We ran PBEsol on a 2D sheet of CuGeO2 and found that its formation energy from the elements is -0.75 eV atom⁻¹.

When MnFePtNi9 in P4mm is calculated with r²SCAN (remark: doubtful: it includes the strain energy of another functional's geometry), the formation energy from the elements is -0.13 eV atom⁻¹.

We ran SevenNet-0 (machine-learned potential) on Bi2SeTe2 in Cm (remark: doubtful: it includes the strain energy of another functional's geometry) and found that its formation energy from the elements is -0.21 eV atom⁻¹. Measurements on Bi2SeTe2 (R-3m) find a formation enthalpy of -112 kJ/mol.

When BaSrIrO4 in I4mm is calculated with PBE, the formation energy from the elements is -1.89 eV atom⁻¹.

We ran PW91 on B2 AlRu and found that its formation energy from the elements is -0.66 eV atom⁻¹. In experiments on it, the formation enthalpy is -124.1 kJ/mol (powder, direct synthesis calorimetry).

When Sn2GeS3 in P-3m1 is calculated with r²SCAN (remark: doubtful: it includes the strain energy of another functional's geometry), the formation energy from the elements is -0.29 eV atom⁻¹.

We ran PBE+U on Li2MoFe3O8 in Cmc21 and found that its formation energy from the elements is -1.93 eV atom⁻¹.

When ScIn3O6 in R3 is calculated with r²SCAN (remark: doubtful: it includes the strain energy of another functional's geometry), the formation energy from the elements is -2.34 eV atom⁻¹.

When YPdCd in F-43m is calculated with LDA, the formation energy from the elements is -0.57 eV atom⁻¹.

We ran PBE on trigonal Re2S3Se in P3m1 (remark: doubtful: it includes the strain energy of another functional's geometry) and found that its formation energy from the elements is -0.24 eV atom⁻¹.

We ran MACE-MPA-0 (machine-learned potential) on rhombohedral GeScSbS4 in R3m (remark: doubtful: it includes the strain energy of another functional's geometry) and found that its formation energy from the elements is -0.75 eV atom⁻¹.

We ran r²SCAN on trigonal lanthanum scandate in P3m1 and found that its formation energy from the elements is -3.60 eV atom⁻¹.